HSE06@PBE gives a sheet of trigonal HfSSe in P3m1, #156 (layer count 3) a computed bandgap energy of 1.4 eV. r2SCAN meta-GGA gives the (112̄0) rhombohedral ordered Mg₀.₅Zn₀.₅O surface in R3m, #160 (8.0 Å thick) a computed bandgap energy of 2.3 eV. In experiments on Mg0.5Zn0.5O (alloy), the band gap is 4.5 eV (film). DFT (PBEsol) gives a (100) film of molybdenum disilicide (thickness of about 8 Å, with substitution of the outermost Mo by Nb) a computed bandgap energy of 0.0 eV. r2SCAN+D3(BJ) gives a sheet of trigonal ZrSeTe in P3m1, #156 (layer count 2) (remark: doubtful: so small a gap may close between the k-points) a computed bandgap energy of 0.0 eV. DFT (PBE) predicts that a (010) film of Ni₂V (thickness of about 7 Å, with substitution of the outermost V by Mo) has a computed bandgap energy of 0.0 eV. HSE06@PBE predicts that the (111) vacancy-ordered double perovskite cesium tin(IV) iodide surface (7.0 Å thick) has a computed bandgap energy of 1.5 eV. r2SCAN meta-GGA gives the (100) tetragonal NiLaBP surface in P4/nmm, #129 (8.1 Å thick) a computed bandgap energy of 0.0 eV. HSE06@PBE predicts that the (100) surface of orthorhombic ZnSiN2 in Pna21 (7.9 Å film) has a computed bandgap energy of 3.4 eV. HSE06@PBE predicts that the (100) orthorhombic Al₂GaN₃ surface in Cmc2₁, #36 (4.7 Å thick) has a computed bandgap energy of 3.0 eV. Measurements on Al2GaN3 (alloy, P63mc) find a band gap of 4.87 eV (film, optical transmittance and reflectance). DFT (PBEsol) predicts that monoclinic ordered Mg₀.₇₅Zn₀.₂₅S in Cm, #8 has a computed bandgap energy of 2.8 eV. mBJ gives ScInGaN3 in Cm a computed bandgap energy of 2.7 eV. rSCAN gives ZrHfO4 in I41/a a computed bandgap energy of 4.8 eV. r2SCAN meta-GGA gives the (110) surface of hafnon (hafnium silicate) (11.7 Å thick) a computed bandgap energy of 5.1 eV. When bulk HfSiO4 (amorphous) is measured, the band gap is 6.0 eV. DFT-LDA predicts that YAl3N4 in I4/mmm has a computed bandgap energy of 2.0 eV. mBJ predicts that rhombohedral Sn₂BiNaO₆ in R3, #146 has a computed bandgap energy of 2.9 eV. HSE06@PBE gives the (110) cadmium telluride surface (9.2 Å thick) a computed bandgap energy of 2.2 eV. When bulk CdTe (F-43m) is measured, the band gap is 1.45 eV (bulk). DFT-LDA predicts that hexagonal AlRhTh in P6̄2m, #189 has a computed bandgap energy of 0.0 eV. vdW-DF-C09 gives the (010) monoclinic ordered In₀.₈Al₀.₂Sb surface in Cm, #8 (9.1 Å thick) a computed bandgap energy of 0.9 eV. DFT (PBEsol) gives the (11-20) surface of GaAl2P3 in P3m1 (7.7 Å film) a computed bandgap energy of 1.2 eV. HSE06@PBE gives monoclinic AlGaIn₂N₄ in Cm, #8 a computed bandgap energy of 1.8 eV. HSE06@PBE predicts that the (100) surface of YTaO4 in P21 (15.3 Å film) has a computed bandgap energy of 4.8 eV. Experiment gives YTaO4 (phase not stated) an optical gap of 5.1 eV (undoped, absorption and luminescence spectra). HSE06@PBE gives β-Ge3N4 in P63/m a computed bandgap energy of 3.4 eV. r2SCAN meta-GGA gives In2Ga2PAs2Sb in Pmm2 a computed bandgap energy of 0.2 eV. DFT (PBEsol) gives Hf2SiGeO8 in Cm a computed bandgap energy of 4.3 eV.